Compound & Symmetry & Functional & Remark & Volume [Å³/atom] & measured \\
\hline
VGaO3 & Cmcm & MACE-MPA-0 (machine-learned potential) & not the ground state & 11 & - \\
AlSe & R$\bar{3}$m & HSE06+D3(BJ) & - & 24 & - \\
PtNbSi$_2$ & P4/nmm & r2SCAN meta-GGA & - & 15 & - \\
anticotunnite Mg$_2$Si & - & PET-OMAD-S (machine-learned potential) & - & 19 & Mg2Si (Fm-3m): volume = 21.34 Å³/atom (diffraction) \\